crystal, symmetry, case, experimental value, theory, remark, result
RbZr2PCl6, P4/mmm, -, -, PET-OMat-S (machine-learned potential), -, lowest optical phonon at the zone centre (negative if imaginary) -57.55 cm⁻¹
ordered Hg0.5Cd0.5Se0.5Te0.5, "P3m1, No. 156", -, -, DFT (PBE), -, computed band gap 0.0 eV
ZnMnOS, "P3m1, No. 156", -, -, SevenNet-l3i5 (machine-learned potential), -, volume 17 Å³/atom
Al4Ni3Co, "R-3m, No. 166", biaxially strained by -1.5% in the (0001) plane, -, DFT (PBE), -, computed band gap 0.0 eV
ordered Si0.5Ge0.5, "R-3m, No. 166", biaxially strained by -0.75% in the (0001) plane, -, HSE06 hybrid DFT, -, computed smallest direct gap 1.306 eV
ordered MgS0.5Se0.5, "P3m1, No. 156", uniaxial strain ∥ [0001]: +2%, -, DFT (PBEsol), -, static permittivity 7
4H-metallic silver, -, initial structure: P63/mmc, volume 18.04 Å³/atom (diffraction), EAM (force field), -, volume 17 Å³/atom
SrBa2Si6N2O12, "P3, No. 143", P = 12 GPa, -, GLLB-SC, -, mean electron mass 0.54 m_e
Mg4As2S, "P-6m2, No. 187", -, -, PET-OMat-S (machine-learned potential), -, volume 27 Å³/atom
ordered MoSe1.5Te0.5, "P3m1, No. 156", biaxially strained by +1.6% in the (0001) plane, -, r²SCAN+rVV10, -, hole mass (harmonic mean over directions) 0.974 m_e
NiAl (nickel monoaluminide), "R-3m, No. 166", biaxially strained by +4.5% in the (0001) plane, -, DFT (PBE), -, "density of states within about 0.2 eV of the Fermi level 0.390 states/eV per atom; mean Fermi velocity 6.645 10⁵ m/s; energy relative to the unstrained cell 39.45 meV/atom; mean in-plane stress, positive in tension 9.698 GPa"
Cu2OSe, "R-3m, No. 166", -, -, DFT (PBEsol), -, computed band gap 0.0 eV
MgGeO3, C2/m, "+1.5% uniaxial strain along [100], other dimensions held", "unstrained MgGeO3 (Pbca): optical gap 5.68 eV (polycrystal, 295 K, diffuse reflectance)", DFT (PBE), -, computed band gap 2.7 eV
GaP (gallium monophosphide), -, -, "band gap 2.34 eV (zinc blende, 10 K)", GW (G0W0 from LDA), -, computed band gap 2.3 eV
Li2HOCl, "Pnma, No. 62", -, -, DFT (PBE), doubtful, hole mass (harmonic mean over directions) 3.940 m_e
VTi3O8, "P-4m2, No. 115", uniaxial strain ∥ [001]: +0.8%, -, DFT (PBE), -, mean transverse strain -0.234 %